Simulation summary

Within PET-OMat-S (machine-learned potential), Al2CTe in No. 160 is found to have a volume of 19.4 Å^3/atom.
Ta2NbCN2 in No. 38 was studied in MACE-MPA-0 (machine-learned potential), where its volume equals 11.6 Å^3/atom.
Within PET-OMAD-S (machine-learned potential), HfTi2Si3C6 in Cm is found to have a volume of 12.1 Å^3/atom.
When BaCl2 (Pnma) is measured, the volume is 29.24 Å³/atom (diffraction). Within PET-OMAD-S (machine-learned potential), BaCl2 in Pnma is found to have a volume of 28.4 Å^3/atom.
Ni3In2Bi2 in No. 12 was studied in DFT (PBE), where its volume equals 19.9 Å^3/atom.
Within PET-OMAD-S (machine-learned potential), YSc2InN4 in No. 119 is found to have a volume of 12.3 Å^3/atom.
Measurements on CuBr (F-43m) find a volume of 23.03 Å³/atom (diffraction). gamma-cuprous bromide in No. 216 was studied in CHGNet 0.3.0 (machine-learned potential), where its volume equals 23.0 Å^3/atom.
Within MACE-MPA-0 (machine-learned potential), In4Ga2P3Sb3 in No. 8 is found to have a volume of 28.8 Å^3/atom.
Within PET-OMat-S+D3(BJ) (machine-learned potential), AsSbS3 in C2/m is found to have a volume of 22.6 Å^3/atom.
ScInO3 in No. 161 was studied in SevenNet-0 (machine-learned potential), where its volume equals 12.6 Å^3/atom.
As measured, GeO2 (P42/mnm) has a volume of 9.21 Å³/atom (diffraction). rutile germanium oxide was studied in r2SCAN meta-GGA, where its volume equals 9.3 Å^3/atom.
MgCdSSe in P3m1 was studied in SevenNet-l3i5+D3(BJ) (machine-learned potential), where its volume equals 25.4 Å^3/atom.
Within DFT (PBEsol), Cs3RbH4 in No. 221 is found to have a volume of 29.7 Å^3/atom.
Within SevenNet-0 (machine-learned potential), tantalum dioxyfluoride (TaO2F) in No. 131 is found to have a volume of 15.4 Å^3/atom.
In the lab, CaMg2 (P63/mmc) shows a volume of 28.62 Å³/atom (diffraction). hexagonal Laves phase CaMg2 was studied in DFT (PBEsol), where its volume equals 27.6 Å^3/atom.
When NiGe (Pnma) is measured, the volume is 13.40 Å³/atom (diffraction). MnP-type nickel germanide was studied in DFT (PBE), where its volume equals 13.8 Å^3/atom.
Cs4Ag2SbBi in Amm2 was studied in DFT (PBE), where its volume equals 44.9 Å^3/atom.
Within GFN1-xTB (tight binding), Sn2GeSi in No. 8 is found to have a volume of 27.9 Å^3/atom.
In the lab, ReO3 (Pm-3m) shows a volume of 13.02 Å³/atom (diffraction). rhenium trioxide (ReO3) in No. 166 was studied in DFT (PBEsol), where its volume equals 13.1 Å^3/atom.
TaNb2N5 in Cmc21 was studied in MACE-MPA-0 (machine-learned potential), where its volume equals 13.1 Å^3/atom.
PtNiGe2 in No. 11 was studied in DFT (PBEsol), where its volume equals 14.7 Å^3/atom.
In experiments on Sb2S3 (Pnma), the volume is 24.25 Å³/atom (diffraction). Within PBE+D3(BJ), antimony(III) sulfide (Sb2S3) in No. 166 is found to have a volume of 23.6 Å^3/atom.
CaMn2P2 in No. 164 was studied in PET-OMat-S (machine-learned potential), where its volume equals 17.0 Å^3/atom.
Within PBE+D3(BJ), BiSb3STe5 in Cm is found to have a volume of 30.5 Å^3/atom.